Computed values

Within DFT-r2SCAN, tetragonal SrTiO3 in #140 is found to have a calculated minimum vertical gap between the valence and conduction bands of 2.31 eV. Experiment gives it a band gap of 3.26 eV (perovskite, single crystal, 3 K, optical absorption).
Within DFT-r2SCAN, LuCu2Si2 in I4/mmm is found to have a crystal density of 7.92 g/cm3, a formation energy ΔE_cp relative to the most competing phases of -77 meV/atom, a cohesive energy of 4.86 eV/atom and a Fermi-level density of states of 0.19 per eV per atom.
Y2ScBC3 in #63 was studied in DFT-r2SCAN, where its volume equals 14.2 Å³ per atom.
Within DFT-r2SCAN, cesium thorium oxide (Cs2ThO3) in #193 is found to have an E_form of -2.59 eV/atom.
intermetallic UOsAl in #63 was studied in DFT-r2SCAN, where its volume equals 17.4 Å³ per atom.
Within DFT-r2SCAN, ScMgGe in I4/mmm is found to have a volume of 19.6 Å³ per atom.
tin niobium telluride (SnNb2Te4) in #14 was studied in r2SCAN+rVV10, where its crystal density equals 6.91 g/cm3, its formation energy ΔE_cp relative to the most competing phases equals -40 meV/atom, its cohesive energy equals 4.38 eV/atom and its Fermi-level density of states equals 0.03 per eV per atom.
Within DFT-PBE, PrFeSi in P4/nmm (remark: 4f moments left out) is found to have a net magnetization of 0.00 μ_B/atom.
Within PBE0, YO(OH) in #11 is found to have a net magnetization of 0.00 μ_B/atom.
sodium calcium ruthenium silicide (Na3Ca2Ru2Si2) in #139 was studied in DFT-r2SCAN, where its net magnetization equals 0.00 μ_B/atom.
Within DFT-HSE06, NiTa2Se2S3 in #63 is found to have a calculated minimum vertical gap between the valence and conduction bands of 0.34 eV.
CsCl2 in R-3m was studied in DFT-PBE, where its volume equals 50.5 Å³ per atom.
lithium bismuth oxide (Li8Bi2O7) in #8 was studied in DFT-r2SCAN, where its volume equals 11.9 Å³ per atom.
intermetallic Cs2K2Ni3In5 in #164 was studied in DFT-r2SCAN, where its crystal density equals 3.51 g/cm3, its formation energy ΔE_cp relative to the most competing phases equals 23 meV/atom, its cohesive energy equals 2.60 eV/atom and its Fermi-level density of states equals 0.45 per eV per atom.
radium samarium oxide (Ra3Sm4O9) in #155 was studied in DFT-r2SCAN, where its volume equals 18.8 Å³ per atom.
intermetallic GdPdGa2 in #63 was studied in DFT-r2SCAN, where its maximum atomic magnetic moment μ_max equals 7.11 μ_B, its μ_0M_s equals 1.15 T, its magnitude of the spin polarisation P at the Fermi energy equals 30 % and its energy of the lowest non-ferromagnetic order relative to the ferromagnetic state equals 3 meV per magnetic atom.
Within HSEsol, barium magnesium phosphide (BaMg2P2) in #139 is found to have an E_form of -1.04 eV/atom.
perovskite KNiF3 was studied in r2SCAN+U, where its volume equals 12.9 Å³ per atom.
Within r2SCAN+D4, CH3SI in P21 is found to have a net magnetization of 0.00 μ_B/atom.
Within DFT-HSE06, cesium gold antimonide (CsAu2Sb) in #227 is found to have a calculated minimum vertical gap between the valence and conduction bands of 1.65 eV.
Within DFT-HSE06, Sr3BN3 in #123 is found to have a calculated energy gap of 1.34 eV.
cobalt molybdenum chloride (CoMoCl5) in #12 was studied in DFT-PBE, where its crystal density equals 2.72 g/cm3, its formation energy ΔE_cp relative to the most competing phases equals 20 meV/atom and its cohesive energy equals 3.43 eV/atom.
Within r2SCAN+U fit to orders, rubidium cobalt oxide (RbCoO2) in #122 (transition: Néel) is found to have a θ_CW (fit to energies of magnetic configurations) of -1448 K, a magnon bandwidth from energy mapping of 150 meV and a spin-wave speed c from a spin model fitted to the energies of magnetic orderings of 47.3 km/s.
Within DFT-r2SCAN, HfTiNi2 in Fm-3m is found to have a volume of 14.6 Å³ per atom.
calcium ferrite-type NaAlSiO4 was studied in DFT-r2SCAN, where its crystal density equals 3.85 g/cm3, its formation energy ΔE_cp relative to the most competing phases equals 163 meV/atom and its cohesive energy equals 5.77 eV/atom. In the lab, NaAlSiO4 (nephelite, P63) shows a density of 2.619 g/cm³ (294 K).
Within r2SCAN+rVV10, La4Th2Sn2C in I4/mmm is found to have an E_form of -0.47 eV/atom.
NaCl-type TlI was studied in DFT-r2SCAN, where its volume equals 43.8 Å³ per atom. When TlI (Pm-3m) is measured, the volume is 36.99 Å³/atom (diffraction).
hexagonal Cd(OH)2 (start: HSE06) was studied in GW (G₀W₀@HSE06), where its calculated energy gap equals 4.72 eV. When Cd(OH)2 (P-3m1) is measured, the band gap is 4.45 eV (nanostructure, 40 nm, optical absorption).
Within DFT-PBE, lithium manganese palladium antimonide (LiMn3Pd2Sb3) in #119 is found to have a crystal density of 6.93 g/cm3, a formation energy ΔE_cp relative to the most competing phases of 180 meV/atom, a cohesive energy of 3.33 eV/atom and a Fermi-level density of states of 0.27 per eV per atom.
Within DFT-r2SCAN, silver manganese gallium oxide (Ag2MnGaO4) in #12 is found to have an E_form of -1.41 eV/atom.
Within r2SCAN+U, cobalt fluoride (Co2F5) in #5 is found to have an E_form of -2.18 eV/atom.
Within a test of r2SCAN+U's magnetic order (no splitting calculated), magnesium titanium oxide (MgTi2O4) in #88 is found to have a mean altermagnetic spin-splitting energy calculated with the HSE06 hybrid functional of 0.000 eV.